Benchmark for NaSn(C2O4)F·H2O (P-1)

### Volume
| source | value | notes |
|---|---|---|
| expt. | 12.86 Å³/atom | 300 K, diffraction |
| r2SCAN+rVV10 | 12.08 Å³/atom | calculated |